First-principles data

## SrZnO2 in R-3m
r²SCAN results
computed band gap: 2.9 eV
experiment: SrZnO2 (Pnma): band gap 3.95 eV (nanostructure, optical absorption edge)

## GdLaON in No. 10
HSE results
computed band gap: 0.0 eV

## RbAlPH in No. 186, -3% biaxial strain in the (0001) plane
HSE results
computed band gap: 2.8 eV

## WCoRu in No. 44
GGA-PBEsol results
computed band gap: 0.0 eV

## ordered Ba0.5Sr0.5CaGe in No. 31
MN12-SX results
computed band gap: 0.8 eV

## ordered Na0.5Li0.5Cl in No. 38
GGA-PBEsol results
computed band gap: 5.0 eV

## luzonite-type InGa3P4 in P-43m
GW (G0W0@HSE06) results
computed band gap: 2.3 eV

## W5Ru in Cmmm
TPSS results
computed band gap: 0.0 eV

## WCu2In in No. 123
HSE12s+SOC results
computed band gap: 0.0 eV

## pyrite-type MgSe2 in Pa-3
M08-HX results
computed band gap: 4.9 eV

## CaMgVI6 in No. 149, +1% biaxial strain in the (0001) plane
TM results
computed band gap: 1.9 eV

## Mn2AlGe in No. 107, +1% uniaxial strain along [110]
PBEsol+DMFT results
computed band gap: 0.0 eV